DFT results

Task: estimate the LDA (VWN) result for HfZr2N (Immm).
Answer: theoretical VBM–CBM gap 0.0 eV

Q: What does HISS give for InCu3Ag2 (P-62m)?
A: The theoretical VBM–CBM gap is 0.0 eV.

Task: estimate the HSE06 hybrid DFT result for β-silver aluminum oxide.
Answer: theoretical VBM–CBM gap 2.4 eV
In experiments on it, the band gap is 2.95 eV (powder).

Q: What does r2SCAN meta-GGA give for Zn2MgCaSr2N4 (Amm2)?
A: The theoretical VBM–CBM gap is 0.7 eV.

Q: What does DFT (PBEsol) give for Sc4SiSeS2 (P2/m)?
A: The theoretical VBM–CBM gap is 0.0 eV.

Task: estimate the Hartree-Fock result for GaCuNa2F6 (C2/m) (keeping the Ag2CuGaF6 lattice).
Answer: theoretical VBM–CBM gap 13.4 eV

Task: estimate the HSE06 hybrid DFT result for GaAlIn2P3As (Cm).
Answer: theoretical VBM–CBM gap 1.8 eV

Q: What does HSE06 hybrid DFT give for Ta2CrFe (Fm-3m)?
A: The theoretical VBM–CBM gap is 0.0 eV.

Task: estimate the r2SCANh result for K5H4Br (Immm) (keeping the K5H4Cl lattice).
Answer: theoretical VBM–CBM gap 4.7 eV

Task: estimate the LDA (VWN) result for InMgLiO3 (Imm2).
Answer: theoretical VBM–CBM gap 2.5 eV

Task: estimate the HSE06 hybrid DFT result for NbLaSr2O6 (C2/m).
Answer: theoretical VBM–CBM gap 4.7 eV

Task: estimate the r2SCAN meta-GGA result for Ag2SiTe3 (P21/c).
Answer: theoretical VBM–CBM gap 0.9 eV

Q: What does HSE06 hybrid DFT give for Sn2Pd2Sr (C2/m)?
A: The theoretical VBM–CBM gap is 0.0 eV.

Q: What does DFT (PBEsol) give for Zr3SeS (Cmcm)?
A: The theoretical VBM–CBM gap is 0.0 eV.

Task: estimate the DFT-LDA result for TiHfCN (R3m) (keeping the VTiCN lattice).
Answer: theoretical VBM–CBM gap 0.0 eV

Task: estimate the GW (G₀W₀@r2SCAN) result for PdRb2ClF2Br (Amm2).
Answer: theoretical VBM–CBM gap 4.5 eV